Cd8Mg2SeSTe8 [P1, No. 1], at a pressure of 6 GPa; PBEsol; CBM effective mass 0.11 m0
Cs2KRbSe6 [Cm, No. 8]; r2SCAN; polycrystalline transverse sound velocity 1.404 km/s; Debye characteristic temperature from elastic data 141.1 K
MgTiFe4 [F-43m], -0.5% uniaxial strain along [111]; LDA; electronic density of states near the Fermi level (within about 0.2 eV) 0.779 states/eV per atom; spin polarisation of the electronic states near the Fermi level 2.26 %; largest on-site spin moment 1.341 Bohr magnetons; magnetocrystalline anisotropy per atom (positive favours an easy axis over an easy plane) 0.001 meV/atom; uniaxial magnetocrystalline anisotropy constant K_u (positive for easy axis) 0.007 MJ/m³; element-resolved orbital moment for the most magnetic element 0.037 Bohr magnetons
InAl4PSb4 [R3m, No. 160], lattice parameters set to GaAl4PSb4 values; r2SCAN; ⟨d_NN⟩ 2.566 Å; average nearest-neighbor distance at the 4-coordinate In site 2.727 Å
TiCo3Pt5 [Imm2, No. 44]; r2SCAN; mass per unit volume 15.77 g/cc; ⟨d_NN⟩ 2.650 Å; lattice parameter a 3.802 Å; b lattice parameter 8.145 Å; c-axis lattice parameter 8.162 Å; average nearest-neighbor distance at the 12-coordinate Pt site 2.717 Å
Ti3Cu4 [I4/mmm, No. 139]; r2SCAN; formation energy -0.1 eV per atom [observed: formation enthalpy = -68 kJ/mol (calorimetry)]
Co4AlB [I422, No. 97], 120° spin-spiral state; SOGGA; net magnetization 0.0 Bohr magnetons per atom
C4H6AuF6N2P [Pa-3, No. 205], uniaxial strain ∥ [110]: -1%; HISS+SOC; computed direct band gap 6.028 eV